formula	space group	case	lab value	theory	remark	result
β-CrPO4	Cmcm	-	-	HSE06 hybrid DFT	-	calculated electronic band gap 4.33 eV
hexagonal NiRuP	#189	-	-	r2SCAN meta-GGA	-	shear modulus G 52 GPa; Young's modulus 147 GPa
tetragonal MnCo	#123	-	-	r2SCAN meta-GGA	-	cell volume per atom 12.2 A^3/atom
cubic Hg7SnP4Br6	#198	-	-	r2SCAN+rVV10	-	magnetic moment 0.00 Bohr magnetons per atom
Er2O2Se	P-3m1	-	-	HSE06 hybrid DFT	4f levels left out	calculated minimum direct energy gap 3.22 eV; calculated band gap in the presence of spin-orbit coupling 2.97 eV
orthorhombic CsAlO(TeO3)	#62	-	-	r2SCAN meta-GGA	-	magnetic moment 0.00 Bohr magnetons per atom
K2PdHg2	Cmce	-	-	optB86b-vdW	-	mass density 6.50 g/cm3; energy above the lowest-energy combination of other phases 10 meV/atom; density of states at the Fermi level 0.38 per eV per atom
AuInS2	P42/m	-	-	HSE06+D3	-	calculated electronic band gap 3.70 eV
SnO2	C2/m	-	SnO2 (P42/mnm): volume 11.92 Å³/atom (diffraction)	HSE06 hybrid DFT	-	cell volume per atom 12.7 A^3/atom
monoclinic KBa(NH)(NH2)	#11	-	-	G0W0 from r2SCAN	-	calculated G₀W₀ quasiparticle band gap 2.95 eV
monoclinic Y2Sc4WN8	#12	-	-	r2SCAN meta-GGA	-	mass density 5.66 g/cm3; cohesion energy 6.42 eV/atom
BeAl2SiO6	Pna21	compare: mixture	-	DFT (PBEsol)	-	volume V from the PBE functional revised for solids (PBEsol) 8.13 A^3/atom; E_form at the PBEsol level -2.952 eV/atom